Calculated properties

| compound | symmetry | system | method | remark | result | experiment |
|---|---|---|---|---|---|---|
| orthorhombic NiCu₂Al₃ | Imma | - | EAM (force field) | - | volume 16.6 Å³ per atom | - |
| tetragonal YGe₂TaO₈ | I4̄m2 | - | r2SCAN+D3(BJ) | - | mean electron effective mass 1.76 electron masses | - |
| cubic ordered Si₀.₆₂₅Ge₀.₃₇₅ | P4̄3m | - | DFT (r2SCAN) | - | mean lattice thermal conductivity at 300 K 87.79 W/(m K); mean lattice thermal conductivity at 300 K with a single isotope of each element 102.6 W/(m K) | - |
| tetragonal MgCaSF₂ | P4mm | - | DFT (PBEsol) | doubtful: two programs disagree under PBEsol | mean lattice thermal conductivity at 300 K 6.304 W/(m K); lattice thermal conductivity along the c axis at 300 K 4.655 W/(m K); mean lattice thermal conductivity at 300 K with a single isotope of each element 6.343 W/(m K) | - |
| rhombohedral Al₃Zn₃Ag₂ | R32 | - | PET-OMAD-S (machine-learned potential) | - | lowest optical phonon at the zone centre (negative if imaginary) 68.92 cm⁻¹ | - |
| Si4C3Ge | I-42m | at 5 GPa | PET-OMAD-S (machine-learned potential) | - | volume 12.1 Å³ per atom | - |
| orthorhombic ordered Mg₀.₇₅Cd₀.₂₅O | Pmmm | uniaxial strain ∥ [100]: +0.75% | DFT (LDA) | - | mean electronic relative permittivity 3.880; long-wavelength refractive index (mean over directions) 1.970 | - |
| half-Heusler BiPtEr | - | - | WC | doubtful: the run may have ended in a false, metastable or unconverged electronic or spin state | net magnetic moment 0.89 μB per atom | - |
| CsBaBr3 | I4/mcm | - | DFT (LDA) | - | mean electron effective mass 0.37 electron masses | - |
| tetragonal cesium aluminate | I4₁/amd | - | M06-SX | - | computed smallest direct gap 6.824 eV | - |
| RhPt | P4/mmm | - | DFT (r2SCAN) | - | density of states within about 0.2 eV of the Fermi level 1.705 states/eV per atom; mean Fermi velocity 3.996 10⁵ m/s | - |
| D022 Pt₃V | I4/mmm | - | SOGGA11 | - | net magnetic moment 0.00 μB per atom | saturation moment per atom = 0.025 μB (4.2 K, high-field magnetization to 150 kOe) |
| cubic Au₄PdCa | F4̄3m | - | DFT (r2SCAN) | - | lowest optical phonon at the zone centre (negative if imaginary) 34.37 cm⁻¹ | - |
| rhombohedral GaInMg₃O₆ | R3m | - | DFT (PBEsol) | - | elastic constant C33 222.6 GPa; elastic constant C44 52.10 GPa; Poisson's ratio (Hill average) 0.333; longitudinal speed of sound in a polycrystal 6.865 km/s; transverse speed of sound in a polycrystal 3.434 km/s; elastic Debye temperature 503.7 K | - |
| CsMgN3O6 | R3 | - | r2SCAN0+SOC | - | volume 13.4 Å³ per atom | - |
| tetragonal PbSr₄Se₅ | I4/m | constrained to the Sr₄PbS₅ lattice | DFT (r2SCAN) | without LO-TO splitting | highest zone-center phonon frequency 185 cm⁻¹ | - |
| orthorhombic LaSbS₂F₂ | Pmn2₁ | under biaxial strain of +2.25% in the (001) plane | DD-r2SCANH | - | computed band gap 2.88 eV | - |
| Sc4SnC2Sb | P-6m2 | - | DFT (PBEsol) | - | volume 17.6 Å³ per atom | - |
| NiTiAl2 | P3m1 | - | hybrid DFT (HSE06) | - | volume 14.6 Å³ per atom | - |
| monoclinic Tl₃La₃Se₂STe₃ | Cm | - | DFT (PBEsol) | - | longitudinal speed of sound in a polycrystal 2.943 km/s; transverse speed of sound in a polycrystal 1.641 km/s; elastic Debye temperature 169.7 K | - |
| rhombohedral HgCaCl₂ | R3̄m | - | DFT (LDA) | doubtful: it relaxed to a cell whose proportions differ from the given one's by over 8% | formation energy -1.85 eV per atom | - |
| rhombohedral zinc gallium telluride | R3̄m | - | HISS+SOC | - | computed smallest direct gap 0.885 eV | ZnGa2Te4 (defect chalcopyrite, I-4): band gap = 1.35 eV (298 K, structure uncertain) |
| orthorhombic Al₂In₂As₃Sb | Pmm2 | - | evGW0@r2SCAN | - | computed smallest direct gap 1.225 eV | - |
| Hf4CN | Cmmm | - | hybrid DFT (HSE06) | - | formation energy -1.00 eV per atom | - |